Calculated properties

* CaMgBiCl (space group R3̄m): PET-OMAD-S+D3(BJ) (machine-learned potential) E_form -1.30 eV/atom
* zirconium(IV) telluride (space group R3̄m), at 4.5 GPa: r2SCAN+D3(BJ) V/N 28.3 Å³ per atom
* Ru2Al3 (space group I4/mmm), +2.25% shear strain between [100] and [001]: vdW-DF-C09 density of states N(E) averaged over approximately EF ± 0.2 eV 0.285 states/eV per atom, strain energy 2.594 meV/atom, σ_shear 2.662 GPa
* NaLiAu₂Pb₂Te₄ (space group P2): PBEsol V/N 29.3 Å³ per atom
* CdZn₂O₃ (space group P6₃mc): PET-MAD-S 1.6 (machine-learned potential) lattice thermal conductivity (κxx + κyy + κzz)/3 at 300 K 13.63 W/m-K, lattice thermal conductivity perpendicular to the c axis at 300 K 15.49 W/m-K, c-axis lattice thermal conductivity at 300 K 9.907 W/m-K, directionally averaged lattice thermal conductivity at 300 K without isotope scattering 14.49 W/m-K
* InS (space group R3m), -3.6% biaxial strain in the (0001) plane: rev-vdW-DF2 V/N 25.4 Å³ per atom [measured: unstrained InS (Pnnm): volume = 23.29 Å³/atom (diffraction)]
* LuAu₅ (space group F4̄3m): HSEsol density of states N(E) averaged over approximately EF ± 0.2 eV 0.482 states/eV per atom
* dimagnesium silicide (space group Fm3̄m), (110)-plane biaxial strain: +3%, cell clamped out of plane: rSCAN strain energy 16.57 meV/atom, mean in-plane normal stress in the tension-positive convention 3.927 GPa
* Ti₃MoWAl (space group I4/mmm): PBEsol (remark: without LO-TO splitting) maximum zone-center phonon frequency (no LO-TO splitting) 337 cm^-1
* MgCu₂SiSe₃Te (space group Cm): N12 (remark: without LO-TO splitting) maximum zone-center phonon frequency (no LO-TO splitting) 402 cm^-1
* Sr₂MnO₃ (space group Immm), -0.5% [010] uniaxial strain: SevenNet-0 (machine-learned potential) strain energy 0.148 meV/atom, longitudinal stress in uniaxial tension (+) or compression (−) -0.604 GPa
* Hf₂NiGa (space group P4/mmm): HSE06 E_form -0.35 eV/atom
* V4WCr (space group P4/mmm): r2SCAN density of states N(E) averaged over approximately EF ± 0.4 eV 1.180 states/eV per atom, frequency of the highest optical mode at Γ in the computed cell 294.2 cm^-1
* CuTl₃As₂Se₂ (space group P4̄m2): SCAN0 (remark: doubtful: the k-mesh, or the interpolation on it, may be too coarse) calculated band-gap energy 0.43 eV
* CaSb₂SnO₆ (space group R3), +0.75% [11̄00]/[0001] shear strain: MACE-MPA-0 (machine-learned potential) strain energy 0.031 meV/atom, σ_shear 0.080 GPa
* NbPtCu₄ (space group F4̄3m), (110) biaxial strain, ε = +1.6%: r2SCAN mass density 11.47 g cm⁻³, average nearest-neighbour interatomic distance 2.516 Å, shortest Pt–neighbor distance in the first coordination shell 2.787 Å, maximum first-shell bond length around platinum 2.983 Å, strain along the (110) plane normal -1.335 %
* Cs₂RbMg₃H₉ (space group R3̄m): N12 calculated band-gap energy 2.79 eV
* Hf₂ZrN (space group Cmmm), +2.4% axial strain along [010] at fixed cross-section: MACE-MPA-0 (machine-learned potential) strain energy 7.302 meV/atom, longitudinal stress in uniaxial tension (+) or compression (−) 5.435 GPa
* Na₂NiZnO₄ (space group P2/m), -1.2% [100] uniaxial strain: HISS (remark: doubtful) calculated minimum direct band gap 2.060 eV
* KLi₂F₃ (space group Immm): LDA (remark: without LO-TO splitting) maximum zone-center phonon frequency (no LO-TO splitting) 519 cm^-1
* YAlWO₆ (space group P312): r2SCAN me* 1.21 m₀
* VCr2 (space group I4/mmm): PET-OMAD-S (machine-learned potential) (remark: without LO-TO splitting) maximum zone-center phonon frequency (no LO-TO splitting) 335 cm^-1
* Mo2Ir (space group I4/mmm): HSE06 density of states N(E) averaged over approximately EF ± 0.2 eV 0.378 states/eV per atom, Fermi-surface average of vF 7.194 10⁵ m/s
* WPtCu (space group P4/nmm), (110) biaxial strain, ε = +1%: HISS+SOC V/N 14.2 Å³ per atom
* ditantalum silicide (space group I4/mcm), (110) biaxial strain, ε = -2.4%: r2SCAN a-axis lattice constant 6.152 Å, lattice constant c 4.923 Å, mass density 13.91 g cm⁻³, average nearest-neighbour interatomic distance 2.561 Å, shortest Ta–neighbor distance in the first coordination shell 2.583 Å, maximum first-shell bond length around tantalum 3.320 Å [measured: unstrained Ta2Si (CuAl2 type, I4/mcm): a = 6.157, c = 5.04 Å; unstrained Ta2Si (tetragonal, I4/mcm): density = 13.54 g/cm³ (X-ray density)]
* Ti4IrAu (space group P4/mmm): TM V/N 16.0 Å³ per atom
* TaP (space group I41md), -0.8% uniaxial strain along [110]: WC V/N 15.5 Å³ per atom
* NaCl-type gallium(II) telluride, -2% [111] uniaxial strain: revTPSS V/N 24.4 Å³ per atom [measured: unstrained GaTe (C2/m): volume = 29.94 Å³/atom (diffraction)]
* wolframite-type GaTaO4 (space group P2/c): DD-RSH-CAM calculated minimum direct band gap 6.611 eV
* Ba₂CrSbO₆ (space group C2/m), lattice parameters set to Sr₂CrSbO₆ values: HSE06 magnetic moment per atom 0.30 Bohr magnetons per atom
* Al₅AsSb₄ (space group R3m), +2.25% [0001]/[112̄0] shear strain: HSE06 calculated minimum direct band gap 1.089 eV, strain energy 1.353 meV/atom, σ_shear 0.687 GPa
* CsAuS (space group Cmcm): r2SCAN V/N 34.0 Å³ per atom